Q: What does r²SCAN+U+rVV10 give for Co$_2$MnO$_6$ (space group C2/m, #12)?
A: The heat of formation is -1.12 eV per atom.

Task: estimate the r2SCAN meta-GGA result for Zr$_6$BCl$_{14}$ (space group Cmce, #64).
Answer: heat of formation -2.05 eV per atom

Q: What does r²SCAN+U give for inverse spinel cupric ferrite (space group Imma, #74)?
A: The heat of formation is -1.42 eV per atom.
Experiment gives CuFe2O4 (α) a formation enthalpy of -967.97 kJ/mol (298 K).

Task: estimate the vdW-DF-cx result for cuprostibite (dicopper antimonide).
Answer: heat of formation 0.01 eV per atom
In experiments on Cu2Sb (P4/nmm), the formation enthalpy is -12 kJ/mol (thermochemical compilation).

Task: estimate the r²SCAN0 result for VCl3 (space group R-3).
Answer: heat of formation -1.95 eV per atom
Experimentally, VCl3 (R-3) has a formation enthalpy of -580.8 kJ/mol (298 K, standard value quoted from the CRC Handbook).

Q: What does r2SCAN meta-GGA give for Sc4CN (space group C2/m)?
A: The heat of formation is -1.02 eV per atom.

Task: estimate the r2SCAN meta-GGA result for Ca$_2$InN$_2$ (space group C2/m, #12).
Answer: heat of formation -0.68 eV per atom

Task: estimate the r2SCAN meta-GGA result for La4IrZn3 (space group P4/mmm).
Answer: heat of formation -0.42 eV per atom

Task: estimate the r2SCAN meta-GGA result for Ca8AuZn2 (space group C2/m).
Answer: heat of formation -0.24 eV per atom

Task: estimate the MS2 result for η-AuSn$_4$ (space group Ccce, #68).
Answer: heat of formation -0.10 eV per atom
Experiment gives AuSn4 (phase not stated) a formation enthalpy of -9.25 kcal/mol (298.15 K).

Task: estimate the r2SCAN meta-GGA result for LaBi$_6$O$_4$(PO$_4$)$_4$ (space group P-1, #2).
Answer: heat of formation -2.11 eV per atom

Q: What does MS2 give for NaCl-type stannous telluride?
A: The heat of formation is -0.25 eV per atom.
When it is measured, the formation enthalpy is -60.7 kJ/mol (298 K).

Task: estimate the r2SCAN meta-GGA result for URuSi (space group Pnma, #62).
Answer: heat of formation -0.67 eV per atom

Q: What does r2SCAN meta-GGA give for La$_4$SbN$_2$ (space group Cmcm, #63)?
A: The heat of formation is -1.27 eV per atom.

Task: estimate the PBE0 result for Pt$_2$B (space group P6$_3$/mmc, #194).
Answer: heat of formation -0.25 eV per atom

Q: What does r²SCAN+rVV10 give for Cs$_6$InS$_4$ (space group P6$_3$mc, #186)?
A: The heat of formation is -1.23 eV per atom.